First-principles data

With r2SCAN, we obtain for Ag2Hg2AsI2Br (P-4m2) a volume of 33.7 Å³ per atom.
With r2SCAN, we obtain for MgPdF6 (R-3) a density of 4.24 g/cm³, an energy above competing phases of -69 meV/atom and a cohesive energy of 3.74 eV/atom. Experiment gives it a density of 4.21 g/cm³ (LiSbF6 type, X-ray).
Calculations on Au3InO6 (No. 166) (temperature: 900, bands: hse06, carriers: electrons, doping: 19) with AMSET without the carriers' screening of phonons (r2SCAN's bands fitted to HSE06's, with spin-orbit coupling) yield a Seebeck coefficient with 10¹⁹ electrons per cm³ at 900 K by AMSET of -564 μV/K, a peak power factor with electrons at 900 K by AMSET of 8.7 μW/(cm K²), a peak power factor with electrons at 900 K by AMSET along the best axis of 11.2 μW/(cm K²), a ratio of the best axis's peak power factor with electrons at 900 K by AMSET to the worst axis's at that doping of 2.9 and a peak figure of merit with electrons at 900 K for an assumed lattice of 0.62.
With HSE06, we obtain for HfO3Sn (No. 167) (treated as non-magnetic) a theoretical band gap of 2.92 eV.
Calculations on CuScTe4Tl2Zn (No. 160) (temperature: 600) with scattering in proportion to the density of states in r2SCAN with spin-orbit coupling yield a Seebeck coefficient without doping at 600 K, with scattering in proportion to the density of states of 181 μV/K.
With r2SCAN, we obtain for ScAlF6 (P312) a density of 3.35 g/cm³, an energy above competing phases of 27 meV/atom and a cohesive energy of 5.65 eV/atom.
With perturbation theory (r2SCAN), we obtain for Ag2AuTaTe4 (No. 111) (temperature: 600, bands: hse06, carriers: holes, doping: 19) an electronic permittivity, as AMSET was given it of 7.6.
Calculations on Ta2Nb4InSb (Pmmm) with r2SCAN yield a volume of 18.6 Å³ per atom.
Calculations on BaLu2O4 (No. 62) with DD-RSH-CAM with spin-orbit coupling yield a theoretical excess of the least direct gap over the band gap by DD-RSH-CAM of 0.00 eV.
Calculations on OsPt2 (No. 164) with optB86b-vdW yield a volume of 14.9 Å³ per atom.
With r2SCAN, we obtain for Ca2Cu3Zn14 (No. 166) a volume of 15.2 Å³ per atom.
With Boltzmann equation in the hybrid HSE06, we obtain for BiCs2Sb (No. 14) a share of the lattice thermal conductivity that is tunnelling between modes at 300 K by the Boltzmann equation in HSE06 of 20.86 %, a ratio of the best direction's lattice thermal conductivity to the worst's at 300 K by the Boltzmann equation in HSE06 of 1.88, a lattice thermal conductivity in its worst direction at 300 K by the Boltzmann equation in HSE06 of 0.21 W/(m K), a mean width of the phonons, as a share of their frequency, at 300 K by the Boltzmann equation in HSE06 of 4.51 % and a mean lattice thermal conductivity in HSE06 at 300 K of 0.29 W/(m K).
Calculations on As2CdMg2 (No. 142) (temperature: 300) with Boltzmann equation in PET-MAD, on a structure that the potential relaxed and DFT didn't yield a mean lattice thermal conductivity at 300 K by the Boltzmann equation in a learned potential of 0.93 W/(m K), a lattice thermal conductivity in its best direction at 300 K by the Boltzmann equation in a learned potential of 0.98 W/(m K), a lattice thermal conductivity in its worst direction at 300 K by the Boltzmann equation in a learned potential of 0.90 W/(m K), a ratio of the best direction's lattice thermal conductivity to the worst's at 300 K by the Boltzmann equation in a learned potential of 1.09, a mean lattice thermal conductivity with one isotope of each element at 300 K by the Boltzmann equation in a learned potential of 0.93 W/(m K) and a mean width of the phonons, as a share of their frequency, at 300 K by the Boltzmann equation in a learned potential of 4.13 %.
Calculations on Hf7O16Pb2 (No. 148) with r2SCAN yield a net moment of 0.00 μB per atom.
Calculations on CdCu2GeS2Se2 (No. 5) with r2SCAN yield a density of 5.19 g/cm³, an energy above competing phases of 12 meV/atom and a cohesive energy of 3.43 eV/atom.
Calculations on Pb2SSe (No. 166) (temperature: 900, bands: hse06, carriers: electrons, doping: 19) with r2SCAN's bands fitted to HSE06's (with spin-orbit coupling) yield a band gap of the bands used, in HSE06 with spin-orbit coupling of 0.24 eV.
With r2SCAN+rVV10, we obtain for CsGeHgK (No. 40) an energy of formation of -0.25 eV per atom.
Calculations on In2NbS2 (No. 194) with r2SCAN yield a contrast of the reflectance between polarisations at 633 nm of 28 points.
With r2SCAN, we obtain for As4Co4Na3 (No. 217) a net moment of 0.00 μB per atom.
Calculations on AgAsH2InPSr2 (No. 160) with r2SCAN yield a volume of 22.0 Å³ per atom.
With r2SCAN, we obtain for BaMg2BiSb (Pnma) a volume of 32.7 Å³ per atom.
With r2SCAN, we obtain for O2Te (120) (No. 43) a surface energy of 0.50 J/m².
Calculations on beta-ClCu with r2SCAN, of the electrons alone, at long wavelengths yield a birefringence of 0.051 and a refractive index of 2.112. When ClCu (cubic, F-43m) is measured, the refractive index is 1.9245 (at 10000 nm, 298 K).
Calculations on Co2Hf2SbSn (No. 122) with r2SCAN yield a density of 10.67 g/cm³, an energy above competing phases of 36 meV/atom, a cohesive energy of 5.17 eV/atom and a states at Fermi level of 1.02 per eV per atom.
With r2SCAN, we obtain for Au3GdO6 (100) (No. 15) (remark: may be polar) a surface energy of 1.21 J/m².
Calculations on cubic In2O3 with r2SCAN+rVV10 yield a volume of 13.0 Å³ per atom. When it is measured, the volume is 12.94 Å³/atom (diffraction).
Calculations on Ag3AsS4 (No. 31) with r2SCANh yield a theoretical band gap of 1.56 eV.
With HSEsol, we obtain for HgVO3 (P-1) a theoretical least direct gap of 3.09 eV, a density of 6.53 g/cm³ and an energy above competing phases of -31 meV/atom.
Calculations on FeO7P2Sr (No. 14) with HSE06, on the structure from r2SCAN+U yield an electronic permittivity of 2.72.
With r2SCAN, we obtain for K4Ge4TaNb3O20 (P21) an energy of formation of -2.44 eV per atom.
Calculations on TlSr2Sm2Ni2O9 (Fmm2) with r2SCAN yield a volume of 13.0 Å³ per atom.
With r2SCAN, we obtain for Ca5Fe2N4 (001) (No. 130) an ionization potential of 2.01 eV.